Task: estimate the PBEsol result for ordered CdS₀.₇₅Te₀.₂₅ in #156.
Answer: density 5.183 g/cm³, mean distance to the nearest neighbour 2.558 Å, lattice constant a 4.237 Å, lattice constant c 13.88 Å and mean distance from the Cd site to its 4 nearest neighbours 2.603 Å

Task: estimate the MACE-MPA-0 (machine-learned potential) result for Pt₃Pd₅Ge₈ in #6 (+0.5% isotropic strain within the (100) plane).
Answer: energy relative to the unstrained cell 0.384 meV/atom and mean in-plane stress, positive in tension 0.740 GPa

Task: estimate the LDA (VWN) result for AgIn in #187 (-1% isotropic strain within the (112̄0) plane).
Answer: density of states within about 0.2 eV of the Fermi level 0.293 states/eV per atom and mean Fermi velocity 11.06 10⁵ m/s

Q: What does vdW-DF-cx give for tetragonal barium peroxide in #139?
A: The volume is 16.5 Å³ per atom.
In the lab, it shows a volume of 16.52 Å³/atom (diffraction).

Task: estimate the PBEsol result for Ag₄In in #68.
Answer: formation energy 0.11 eV per atom

Q: What does PBEsol give for a 2D sheet of In₆TeS₅ (+1.5% uniaxial strain along the shortest lattice vector, other dimensions fixed) (remark: doubtful)?
A: The ionization energy is 6.26 eV.

Q: What does TPSS give for CrTaN2 in P4/mmm (no spin) (remark: doubtful: it includes the strain energy of another functional's geometry)?
A: The energy relative to the ferromagnetic start is 554.6 meV per Cr atom.

Q: What does PBEsol give for Ti2NbVO8 in Pmmm?
A: The lattice constant a is 2.945 Å, the lattice constant b is 6.533 Å, the lattice constant c is 6.599 Å, the density is 4.807 g/cm³ and the mean distance to the nearest neighbour is 1.961 Å.

Q: What does PBEsol give for stibiocolumbite (SbNbO₄) (+0.5% isotropic strain within the (001) plane)?
A: The theoretical band gap is 2.63 eV.
In the lab, unstrained SbNbO4 (Pna21) shows a band gap of 3.12 eV (powder).

Q: What does PBE give for ordered PdNiGe₀.₅Si₁.₅ in #6 (under uniaxial strain of +0.75% in the [001] direction)?
A: The lattice constant a is 5.470 Å, the lattice constant b is 3.430 Å, the lattice constant c is 6.008 Å, the density is 7.175 g/cm³, the mean distance to the nearest neighbour is 2.360 Å and the shortest distance from Ge to its first shell of neighbours is 2.424 Å.

Q: What does PBEsol give for Te₂MoO₉ in #164?
A: The lattice constant a is 5.350 Å, the lattice constant c is 6.548 Å, the density is 5.066 g/cm³, the mean distance to the nearest neighbour is 1.887 Å, the shortest distance from O to its first shell of neighbours is 1.883 Å and the longest distance from O to its first shell of neighbours is 1.899 Å.

Q: What does WC give for AlB2-type niobium diboride in #191?
A: The density of states within about 0.2 eV of the Fermi level is 0.342 states/eV per atom and the mean Fermi velocity is 8.162 10⁵ m/s.

Task: estimate the PW91 result for ordered Hg₀.₅Zn₀.₅S in #156 (under uniaxial strain of -0.8% in the [0001] direction).
Answer: energy relative to the unstrained cell 0.396 meV/atom and uniaxial stress, positive in tension -0.674 GPa

Task: estimate the PBEsol result for Ru2Ni2SiGe3 in Pm.
Answer: mean distance from the Ru site to its 10 nearest neighbours 2.635 Å

Q: What does LDA give for rock-salt InAs in Fm-3m?
A: The density of states within about 0.2 eV of the Fermi level is 0.567 states/eV per atom and the mean Fermi velocity is 8.608 10⁵ m/s.

Q: What does PBE give for ordered Cs₀.₂₅Rb₀.₇₅I₀.₅Br₀.₅ in #139?
A: The density is 3.296 g/cm³, the mean distance to the nearest neighbour is 3.634 Å, the lattice constant a is 7.429 Å, the lattice constant c is 14.66 Å and the mean distance from the I site to its 6 nearest neighbours is 3.698 Å.

Q: What does PBEsol give for a sheet of As2Se3 (+0.8% uniaxial strain along a shortest lattice vector)?
A: The energy relative to the unstrained cell is 0.106 meV/atom and the uniaxial stress, positive in tension is 0.082 N/m.

Q: What does HSE06@PBE give for Ca₂Mg₂OF₆ in #59 (-1% isotropic strain within the (001) plane)?
A: The theoretical band gap is 6.55 eV.

Task: estimate the PBEsol result for Ru₅Ir in #187 (under uniaxial strain of +1.6% in the [11̄00] direction) (remark: doubtful: the k-mesh, or the interpolation on it, may be too coarse).
Answer: density of states within about 0.2 eV of the Fermi level 0.811 states/eV per atom

Task: estimate the PBEsol result for Cu₂VN₂Br in #187 (remark: doubtful).
Answer: volume 11.9 Å³ per atom

Q: What does PBE give for ZnGePAs in R3m (+2% biaxial strain in the (0001) plane, other dimensions held)?
A: The mean distance to the nearest neighbour is 2.435 Å, the shortest distance from As to its first shell of neighbours is 2.429 Å and the longest distance from As to its first shell of neighbours is 2.436 Å.

Task: estimate the MACE-MPA-0 (machine-learned potential) result for ScInGa₂O₆ in #146 (-0.75% isotropic strain within the (0001) plane).
Answer: volume 11.2 Å³ per atom

Q: What does LAK give for ordered NaTa₀.₅Nb₀.₅O₃ in #123 (-4.5% biaxial strain parallel to (001), zero out-of-plane strain)?
A: The theoretical smallest direct gap is 3.010 eV.

Task: estimate the GW (G0W0@PBE) result for GaBN₂ in #25 (at 1.5 GPa).
Answer: theoretical band gap 3.69 eV

Task: estimate the mBJ result for ordered Mg₀.₅Cd₀.₅Ge₀.₅Si₀.₅O₃ in #146 (-3% isotropic strain within the (0001) plane).
Answer: electron effective mass 0.41 electron masses

Q: What does HSE06@PBE give for ordered Si₀.₅Ge₀.₅ZrO₄ in #25?
A: The theoretical band gap is 3.11 eV.

Task: estimate the PBE result for CoCu2Sn in Pmmn.
Answer: formation energy 0.14 eV per atom

Q: What does PBEsol give for FeCo₂Si₆ in #164 (under uniaxial strain of -2% in the [0001] direction)?
A: The mean transverse strain is 0.695 %.

Q: What does HSE06@PBE give for ordered W₀.₅Mo₀.₅S₁.₅Se₀.₅ in #156 (uniaxial strain ∥ [0001]: -3.6%, transverse dimensions constant)?
A: The theoretical band gap is 0.89 eV.

Q: What does MACE-MPA-0 (machine-learned potential) give for ThCr2Si2-type BaNi₂As₂?
A: The volume is 20.2 Å³ per atom.

Q: What does r²SCAN+D3(BJ) give for PbSnAs₂ in #160?
A: The theoretical smallest direct gap is 0.539 eV.

Q: What does rev-vdW-DF2 give for Sn₆S in #163 (+1% biaxial strain parallel to (0001), zero out-of-plane strain) (remark: doubtful)?
A: The energy relative to the unstrained cell is 1.745 meV/atom.